According to PET-OMat-S (machine-learned potential), tellurium replacing gallium in rhombohedral lanthanum gallate (space group No. 167) (1 in every 6 substituted) has a substitution energy E_sub of 4.44 eV.
According to PBEsol, the (100) face of tetragonal TiSiC₂ (space group No. 115) (7.9 Å thin film) has an ionization potential (IP) of 4.41 eV.
At the HSE06 level, Cd4HgS4Te (space group Cm) shows a theoretical E_gap of 0.97 eV.
According to PBEsol, orthorhombic LaYCu₄Si₄ (space group No. 65) has a V/N of 15.9 Å^3/atom.
According to r2SCAN, orthorhombic LaCu₂Au (space group No. 63) has a theoretical E_gap of 0.00 eV.
At the PET-OMat-S (machine-learned potential) level, orthorhombic CaY₂Au₂CuIn₃ (space group No. 38) shows a minimum optical phonon frequency ω_min at the Γ point (imaginary modes negative) of 74.32 1/cm.
According to r2SCAN, Ti3AuC (space group Cmcm) has a DOS within ~0.4 eV of EF of 0.700 states/eV per atom.
According to r2SCAN, the (101) face of tetragonal La₂YSb₂ (space group No. 127) (7.7 Å thin film) (remark: doubtful: so small a gap may close between the k-points) has a theoretical E_gap of 0.02 eV.
At the HSE06 level, iodine replacing tellurium (4-fold site) in monoclinic CsAlTe₂ (space group No. 5) (1 in every 16 substituted) shows a theoretical HOMO-LUMO gap of 1.354 eV, a net magnetic moment of the simulation cell (spin only) of 1 μB and a maximum local spin moment of 0.304 μB.
At the HSE06 level, the (010) face of orthorhombic BaPb₄Se₅ (space group No. 71) (12.4 Å thin film) shows a surface energy per unit area of 0.16 J m-2.
Experiment gives CoO (Fm-3m) an ordered moment of 3.8 μB (for Co, bulk). According to PBEsol, hexagonal cobalt monoxide (CoO) (space group No. 186) (remark: not the ground state) has a maximum local spin moment of 1.018 μB.
In experiments on BiNbO4 (P-1), a = 5.538, b = 7.618, c = 7.932 Å (single crystal, single-crystal X-ray diffraction, on the paper's own axes). According to HSE06, β-bismuth niobate has a lattice constant a of 5.531 angstrom, a unit-cell edge length b of 7.647 angstrom and a lattice parameter c of 8.004 angstrom.
According to MS-PBEl, a neutral vacant lanthanum site in tetragonal BaMg₃La₂ (space group No. 123) (pure-element reservoirs, 24-atom supercell) (remark: doubtful: it includes the strain energy of another functional's geometry) has a ΔEf of 1.62 eV.
At the r²SCAN0 level, rhombohedral Mg₂₄CSe₂₃ (space group No. 146) (remark: doubtful) shows a theoretical largest spacing between adjacent energy levels near the Fermi level of 1.470 eV.
At the r2SCAN level, the (010) face of monoclinic SrCF (space group No. 12) (10.2 Å thin film) shows a conduction band minimum below the vacuum level of 0.97 eV.
At the vdW-DF-cx+U level, Cs2Cu2Cd2SeS3 (space group Cm) (remark: doubtful: it includes the strain energy of another functional's geometry) shows an enthalpy of mixing ΔH_mix from the Cmme end members CsCuCdSe₂ and CsCuCdS₂ of 1.856 meV/atom.